At the PET-MAD-S 1.6+D3(BJ) (machine-learned potential) level, Rb4AlGa3Si2Ge2 in Imm2 (+2.4% [001] uniaxial strain) shows a volume of 30 Å³ per atom.
According to DFT-LDA, Si in C2/m has a volume of 20 Å³ per atom. Measurements on Si (Fd-3m) find a volume of 20.02 Å³/atom (diffraction).
At the HSE06 hybrid DFT level, Ti2VMoC4 in R3m shows a volume of 10 Å³ per atom.
According to rVV10, InSiS3 in P-31m (-0.5% equibiaxial strain in (0001)) has a volume of 22 Å³ per atom.
At the HSE06 hybrid DFT level, double perovskite LiBa2O6I shows a volume of 14 Å³ per atom.
At the PET-OMat-S (machine-learned potential) level, α-Si3N4 shows a volume of 11 Å³ per atom. Experiment gives Si3N4 (P31c) a volume of 10.49 Å³/atom (diffraction).
According to optB88-vdW, RhPd2Sn in P4/mmm has a volume of 16 Å³ per atom.
At the GGA-PBEsol level, Mg2Pb4S3Se3 in Cm shows a volume of 24 Å³ per atom.